How well do first-principles methods describe K4Mn3F12 (I41/amd)?

Volume: calculated: r2SCAN+U 14.98 Å³/atom | measured: 14.97 Å³/atom (diffraction)